Calculated properties

- cubic dicesium telluride (Fm3̄m, no. 225): optB86b-vdW average volume per atom 57 Å3/atom
- cubic NiO₆RhSr₂ (Fm3̄m, no. 225): r2SCAN average volume per atom 12 Å3/atom
- MnFe6Ga (Fm-3m): r2SCAN average volume per atom 12 Å3/atom
- monoclinic Ga₂P₄Sr₃ (C2/c, no. 15): r2SCAN+rVV10 average volume per atom 25 Å3/atom
- orthorhombic B₅Pr₂Si (Cmmm, no. 65): PBE average volume per atom 13 Å3/atom
- triclinic Cl₇LuZr (P1̄, no. 2): PBE average volume per atom 41 Å3/atom
- PdHfSe2 (P-3m1): r2SCAN+rVV10 average volume per atom 19 Å3/atom
- full-Heusler Ga₂LiRh: r2SCAN average volume per atom 14 Å3/atom; vs experiment: volume = 13.55 Å³/atom (diffraction)
- hexagonal AsLiSr (P6₃/mmc, no. 194): PBE average volume per atom 24 Å3/atom; vs experiment: AsLiSr (Pnma): volume = 23.13 Å³/atom (295 K, diffraction)
- monoclinic AlBr₃FrH (P2₁/c, no. 14): HSE06+D3 average volume per atom 32 Å3/atom
- orthorhombic GaNaO₆Ti₂ (Amm2, no. 38), spin-restricted: r2SCAN average volume per atom 12 Å3/atom
- monoclinic B₆GdMgOs (P2/m, no. 10): r2SCAN average volume per atom 10 Å3/atom
- CaReSiO5 (C2/c): r2SCAN average volume per atom 12 Å3/atom
- tetragonal Al₂CaGa₂ (I4/mmm, no. 139): PBE average volume per atom 20 Å3/atom; vs experiment: volume = 20.16 Å³/atom (diffraction)
- Li2Te (P4/nmm): HSEsol average volume per atom 21 Å3/atom; vs experiment: Li2Te (Fm-3m): volume = 22.93 Å³/atom (diffraction)
- orthorhombic Cr₃La₃O₈ (Pmmm, no. 47): r2SCAN average volume per atom 12 Å3/atom
- CrVO4-type indium orthophosphate: r2SCAN0 average volume per atom 12 Å3/atom; vs experiment: volume = 11.75 Å³/atom (diffraction)
- hexagonal CuGa₃La₂ (P6/mmm, no. 191): r2SCAN+rVV10 average volume per atom 23 Å3/atom
- monoclinic Bi₃Fe₄O₁₂Y (Pm, no. 6): r2SCAN+U average volume per atom 12 Å3/atom
- monoclinic LiSn₄Y₄ (P2₁/c, no. 14): PBE average volume per atom 27 Å3/atom
- tetragonal Bi₂I₃O₄Tl₃ (P4/mmm, no. 123): r2SCAN+rVV10 average volume per atom 24 Å3/atom
- 2H-tantalum(IV) telluride (P6₃/mmc, no. 194): r2SCAN+rVV10 average volume per atom 28 Å3/atom; vs experiment: TaTe2 (C2/m): volume = 26.32 Å³/atom (diffraction)
- tetragonal CsCu₄Se₃ (P4/mmm, no. 123): r2SCAN average volume per atom 21 Å3/atom
- AgAsS2 (Cc): PBE average volume per atom 24 Å3/atom; vs experiment: AgAsS2 (R-3): volume = 21.44 Å³/atom (diffraction)